Simulation summary

## diamond cubic Si [Fd-3m], Al on Si's site next to Ga on Si's site
DFT-r2SCAN results
complex binding energy ((Al_Si–Ga_Si) (q = -2) from Al_Si (q = -1) + Ga_Si (q = -1), energy released on pairing): -0.64 eV

## Ba3ZnON2 [P4/mmm], Zn vacancy, in the growth that favours it most
r2SCAN with HSE06 band edges results
E_f(q = +4, EF = E_VBM): -1.79 eV
E_f(q = +3, EF = E_VBM): -1.66 eV
E_f(q = +2, EF = E_VBM): -1.19 eV
E_f(q = 0, EF = E_VBM): 1.21 eV

## tetragonal ZrO₂, Fe interstitial defect
r2SCAN with HSE06 band edges results
remark: further charges may be stable
(4+/3+) CTL above the VBM: 2.13 eV
(4+/3+) CTL below the CBM: 3.58 eV
(3+/2+) CTL above the VBM: 2.61 eV
(3+/2+) CTL below the CBM: 3.10 eV
(2+/+) CTL above the VBM: 2.98 eV
(2+/+) CTL below the CBM: 2.73 eV

## (011)-oriented MgSr₃Ge₂ surface [Ibam], top layer Ge, then Sr, from the bulk band edges
DFT-HSE06 results
CBM depth below vacuum: 2.75 eV

## 2H-WSe₂, substitutional Sn on the Se site
r2SCAN+rVV10 with HSE06 band edges results
ZPL energy for electron capture by the 0 charge state: 0.87 eV
dFC (electron capture, initial charge state 0): 0.14 eV
mean phonon energy ħω for electron capture at q = 0: 18 meV
Huang–Rhys factor S (lower bound, electron capture, q = 0): 7.8
classical barrier height Eb for radiationless electron capture at defect charge 0: 0.97 eV
peak photon energy emitted if electron capture by the 0 charge state is radiative: 0.73 eV

## Mg₆GeO₈ [Fm3̄m], substitutional N on the O site, Wyck. 24e, frac. coords [0.23, 0, 0]
r2SCAN with HSE06 band edges results
no. of unpaired e⁻ (charge +2): 3
no. of unpaired e⁻ (charge +1): 2
no. of unpaired e⁻ (charge 0): 1
no. of unpaired e⁻ (charge -1): 0.00

## (011)-oriented Ni₃Co₄ surface [Immm], top layer Ni, then Ni and Co
DFT-r2SCAN results
work function Φ: 4.59 eV

## μ-Fe₇Mo₆, iron–molybdenum anti-site defect pair, charge: 0
DFT-r2SCAN results
total energy change on exchanging the positions of two nearby atoms: 0.68 eV

## TbKS₂ [R3̄m], Tb-on-K antisite defect
DFT-HSE06 results
remark: further charges may be stable; 4f levels left out
(2+/+) CTL above the VBM: 2.95 eV
(2+/+) CTL below the CBM: 0.25 eV
(+/0) CTL above the VBM: 3.13 eV
(+/0) CTL below the CBM: 0.06 eV

## HfFeRhGa [F-43m], (111) surface, ending in Hf over Rh
DFT-r2SCAN results
work function Φ: 3.14 eV

## RhAgF₆ [P1̄], neutral F-site vacancy, 2i, frac. coords. 0.12 0.57 0.28, μ_F at the F-rich limit
DFT-r2SCAN results
unrelaxed formation energy E_f: 2.80 eV
total moment difference (final − initial): -1 μB

## BeZn₃Te₄ [I4̄2m], substitutional Al on the Zn site, 4d site at (0, 0.5, 0.25), at the chemical potential limit giving the lowest defect formation energy
r2SCAN+rVV10 with HSE06 band edges results
E_f(q = +1, EF = E_VBM): -0.84 eV
E_f(q = 0, EF = E_VBM): 1.61 eV
E_f(q = -1, EF = E_VBM): 3.71 eV
E_f(q = -2, EF = E_VBM): 6.66 eV
E_f(q = -3, EF = E_VBM): 9.06 eV

## In₂La₂BaO₇ [P4₂/mnm], substitutional N on the O site, site multiplicity 8, Wyckoff letter h, frac. coords 0 0.5 0.11
r2SCAN with HSE06 band edges results
remark: further charges may be stable
300 K emission peak width (FWHM) for capture of a CBM electron by the 0 charge state: 0.62 eV

## (112̄0)-oriented Sc₇BCl₁₂ surface [R3], top layer Cl, then Cl, Cl and Sc, from the bulk band edges
DFT-HSE06 results
ionization potential: 4.37 eV

## (112̄0)-oriented Al₃Ni₂Y surface [P6/mmm], top layer a half-occupied layer of Al, then Al and, on the other side, top layer a half-occupied layer of Al, then Y₃Ni₂Al
DFT-r2SCAN results
γ_avg: 1.77 J m-2
mean surface stress (fxx + fyy)/2 (tension positive): 1.7 N/m

## Ca5MgTe6 [C2/m], interstitial Te
r2SCAN+rVV10 with HSE06 band edges results
remark: further charges may be stable
no. of unpaired e⁻ (charge +2): 0.00
no. of unpaired e⁻ (charge +1): 1
no. of unpaired e⁻ (charge 0): 0.00
no. of unpaired e⁻ (charge -2): 0.00

## (100)-oriented In₂RhLi surface [Fm3̄m], top layer LiRh, then 2 In
DFT-r2SCAN results
work function Φ: 3.42 eV

## O3-NaRhO2 [R-3m], interstitial O
r2SCAN with HSE06 band edges results
remark: further charges may be stable
zero-phonon line (ZPL) for hole capture at q = -1: 3.00 eV
reorganization energy for hole capture by the q = -1 defect: 1.15 eV
PL band maximum ħω_max for radiative capture of a VBM hole in charge state -1: 1.85 eV
emission FWHM at room temperature for hole capture in charge state -1: 0.62 eV

## CaZnO2 [Pna21], (110) surface, ending in Ca over O and Zn, from the bulk band edges
DFT-HSE06 results
CBM depth below vacuum: 1.66 eV

## SnMgCu₂Te₄ [I4̄], substitutional Li on the Mg site, growth conditions giving the lowest defect formation energy
r2SCAN+rVV10 with HSE06 band edges results
E_f(q = 0, EF = E_VBM): 0.43 eV
E_f(q = -1, EF = E_VBM): 0.48 eV

## (001)-oriented MoTe₂ surface [Cmce], top layer Te, then Mo, pattern: 1 of 2 that end so, from the bulk band edges
DFT-HSE06 results
CBM depth below vacuum: 3.81 eV
experimental value: MoTe2 (P63/mmc): electron affinity = 4.14 eV (film, 5.6 nm, UPS valence edge combined with the Tauc gap)

## (010)-oriented TiZrO₄ surface [P2/c], top layer 2 O, then Zr
DFT-r2SCAN results
perpendicular relaxation of the outermost oxygen atoms away from the slab's central plane: -0.01 Å

## (021)-oriented Al₅Co₆Mn surface [Cmmm], top layer Al, then Co, Al, Co, Al, Co and Mn
DFT-r2SCAN results
work function Φ: 4.31 eV

## Sc2GeSe4 [Fd-3m], Ga on Ge's site, in the growth that favours it most
r2SCAN+rVV10 with HSE06 band edges results
E_f(q = +1, EF = E_VBM): -0.38 eV